Simulation summary

PBEsol run on monoclinic Ba1 S1 Se3 Sr5 Te2 (space group Cm, no. 8) (remark: doubtful) finished: electron effective mass = 0.38 m₀
PET-MAD-S 1.6+D3(BJ) (machine-learned potential) run on orthorhombic Hg4 Se1 Te3 (space group Pmm2, no. 25) finished: formation energy per atom = -0.20 eV/atom
mBEEF run on hexagonal Mo1 Se4 V1 (space group P6̄m2, no. 187) finished: maximum site-projected spin moment = 1.287 μ_B
rev-vdW-DF2 run on monoclinic Br5 Na2 Tl3 (space group C2/m, no. 12) (remark: doubtful: it includes the strain energy of another functional's geometry) finished: formation energy per atom = -1.38 eV/atom
vdW-DF3-opt1 run on La3FeBi (space group R3m), -1% biaxial strain in the (0001) plane finished: volume = 28.1 Å^3/atom
PBEsol run on Be3Cd3Se2Te4 (space group P3m1) finished: Debye temperature (elastic) = 203.0 K
PBEsol run on trigonal As2 Cd1 O6 (space group P3̄1m, no. 162) (remark: without LO-TO splitting) finished: ω_max(Γ) = 723 cm⁻¹
MACE-MPA-0+D3(BJ) (machine-learned potential) run on rhombohedral Sb2Te3 (space group R-3m), +1.6% uniaxial strain along [1-100] finished: softest optical mode frequency at q = 0 (negative if unstable) = 56.06 cm⁻¹
PBEsol run on orthorhombic In1 S1 (space group Cmcm, no. 63) finished: volume = 21.9 Å^3/atom; vs measured: In1 S1 (Pnnm): volume = 23.29 Å³/atom (diffraction)
r2SCAN run on tetragonal Br6 Rb2 Ti1 (space group I4/m, no. 87) finished: formation energy per atom = -1.83 eV/atom; vs measured: Br6 Rb2 Ti1 (Fm-3m): formation enthalpy = -1517 kJ/mol
LDA run on triclinic Rb2 S1 Sb2 Te3 (space group P1, no. 1) (remark: doubtful) finished: hole conductivity effective mass (directional harmonic mean) = 0.950 m₀
r2SCAN run on KHTe (space group P21/m) finished: hole conductivity effective mass (directional harmonic mean) = 0.748 m₀, Hill shear modulus = 5.16 GPa, VRH Young's modulus = 13.52 GPa, Poisson's ratio (Hill) = 0.310, longitudinal sound velocity vl (polycrystalline) = 2.484 km s⁻¹
PBEsol run on OsB (space group P-6m2) finished: volume = 10.2 Å^3/atom
HSE06 run on trigonal Ge2 Pt2 Rh1 (space group P3̄m1, no. 164) finished: softest optical mode frequency at q = 0 (negative if unstable) = 50.05 cm⁻¹
r2SCAN run on monoclinic Ag1 Hg1 O4 P1 (space group Pc, no. 7) finished: crystallographic density Dx = 6.129 g/cm3, average nearest-neighbor distance ⟨dNN⟩ = 1.726 Å, lattice constant b = 6.091 Å, unit-cell edge length c = 8.373 Å, lattice parameter β (conventional cell) = 129.0 °, average distance from the O site to the atoms in its nearest-neighbour shell = 1.548 Å
PBEsol run on NaGdSe2 (space group R-3m), -2.4% biaxial strain in the (0001) plane (remark: without LO-TO splitting) finished: ω_max(Γ) = 190 cm⁻¹